Simulation summary

| Formula | Space group | Case | Functional | Remark | Result | lab value |
|---|---|---|---|---|---|---|
| Hf$_4$MoNb$_4$ | I4/mmm | uniaxial strain ε = +2.4% along [100] | optPBE-vdW | - | density of states within about 0.2 eV of the Fermi energy 1.477 states/eV per atom | - |
| AsCdPbSb | I2$_1$2$_1$2$_1$ | - | r2SCAN | - | density of states within about 0.2 eV of the Fermi energy 0.081 states/eV per atom | - |
| Pt$_2$Si$_2$Zr | I4/mmm | in the unit cell of ZrNi$_2$Si$_2$ | MS1 | - | density of states within about 0.2 eV of the Fermi energy 0.537 states/eV per atom | - |
| NiPt$_6$Ru | P4/mmm | - | PBEsol+SOC | - | density of states within about 0.2 eV of the Fermi energy 1.497 states/eV per atom; maximum atom-resolved spin moment 0.310 Bohr magnetons; maximum absolute local orbital moment 0.024 Bohr magnetons | - |
| BiPTl$_2$ | I$\bar{4}$2d | shear strain of +4.5% between the [001] and [110] directions | WC | - | density of states within about 0.2 eV of the Fermi energy 0.155 states/eV per atom | - |
| Ir$_2$P$_2$Sr | I4/mmm | uniaxial strain ε = -1.5% along [110] | rSCAN | - | density of states within about 0.2 eV of the Fermi energy 0.380 states/eV per atom | - |
| copper monosulfide (CuS) | C2/m | - | TM | doubtful: it relaxed to a cell whose proportions differ from the given one's by over 8% | density of states within about 0.2 eV of the Fermi energy 0.500 states/eV per atom; ⟨v$_F$⟩ 6.488 10⁵ m/s | - |
| Co$_7$Pd | P$\bar{6}$m2 | - | BEEF-vdW | - | density of states within about 0.2 eV of the Fermi energy 0.869 states/eV per atom; spin polarization P close to the Fermi level -67.41 %; maximum atom-resolved spin moment 1.693 Bohr magnetons | - |
| C$_3$MoSiV | P3m1 | - | HSE12s | - | density of states within about 0.2 eV of the Fermi energy 0.357 states/eV per atom | - |
| S$_2$Se$_2$SnZr | - | sheet, under an in-plane biaxial strain of +1% | PBEsol | - | density of states within about 0.2 eV of the Fermi energy 0.156 states/eV per atom; elastic strain energy 1.695 meV per atom; avg. in-plane σ$_{2D}$ (tension > 0) 0.714 N/m | - |
| Cd4SnS5 | R-3m | - | LDA | - | density of states within about 0.2 eV of the Fermi energy 0.093 states/eV per atom | - |
| MgZnZr | P4/nmm | shear strain of +4.5% between the [100] and [001] directions | SOGGA11 | - | density of states within about 0.2 eV of the Fermi energy 0.608 states/eV per atom; elastic strain energy 6.415 meV per atom; shearing stress 2.160 GPa | - |
| AuNi | Pm$\bar{3}$m | - | LDA | - | density of states within about 0.2 eV of the Fermi energy 1.177 states/eV per atom; ⟨v$_F$⟩ 2.669 10⁵ m/s | - |
| Cd$_3$In | Pm$\bar{3}$m | - | HSE06 | - | density of states within about 0.2 eV of the Fermi energy 0.294 states/eV per atom; ⟨v$_F$⟩ 16.29 10⁵ m/s | - |
| Ti5Co4Ag | P4/mmm | on the lattice of Ti5Co4Cu | r2SCAN | - | density of states within about 0.2 eV of the Fermi energy 1.209 states/eV per atom | - |
| Al$_3$BiTe$_2$ | I4/mmm | in the unit cell of In$_3$BiTe$_2$ | HSE06 | - | density of states within about 0.2 eV of the Fermi energy 0.348 states/eV per atom | - |
| HS$_2$Sb | R3m | - | PBEsol | - | density of states within about 0.2 eV of the Fermi energy 0.660 states/eV per atom; ⟨v$_F$⟩ 4.451 10⁵ m/s | - |
| CaMg3La2Ni4 | C222 | on the lattice of CaMg3La2Pt4 | HSE06 | - | density of states within about 0.2 eV of the Fermi energy 0.518 states/eV per atom | - |
| Mn2Cu3Al | P4mm | - | PBEsol | - | density of states within about 0.2 eV of the Fermi energy 0.652 states/eV per atom; spin polarization P close to the Fermi level -43.99 %; maximum atom-resolved spin moment 3.193 Bohr magnetons | Mn2Cu3Al (cubic, Fd-3m): ordered moment = 4.5 μB (for Mn, 4.2 K) |
| Ge$_4$TiV | F222 | (001) in-plane biaxial strain of +2.4% | PBEsol | - | density of states within about 0.2 eV of the Fermi energy 0.477 states/eV per atom; elastic strain energy 12.20 meV per atom; mean biaxial stress (tension positive) 5.313 GPa | - |
| Ge$_4$Hf$_2$TiZr$_3$ | Amm2 | - | TM | - | density of states within about 0.2 eV of the Fermi energy 0.788 states/eV per atom | - |
| Al$_2$Cu$_2$NiPtTa$_2$ | P$\bar{4}$m2 | - | BEEF-vdW | - | density of states within about 0.2 eV of the Fermi energy 0.460 states/eV per atom | - |
| CdPd$_2$Pt$_5$ | I4/mmm | shear strain of +1.8% between the [001] and [100] directions | HISS | - | density of states within about 0.2 eV of the Fermi energy 0.584 states/eV per atom; shearing stress 1.089 GPa | - |
| MnSn2 | I4/mcm | +1.2% biaxial strain in the (110) plane | r2SCAN | - | density of states within about 0.2 eV of the Fermi energy 0.594 states/eV per atom; spin polarization P close to the Fermi level -34.07 %; maximum atom-resolved spin moment 3.723 Bohr magnetons; elastic strain energy 1.838 meV per atom; mean biaxial stress (tension positive) 1.228 GPa | unstrained MnSn2 (I4/mcm): ordered moment = 2.33 μB (for Mn, neutron diffraction) |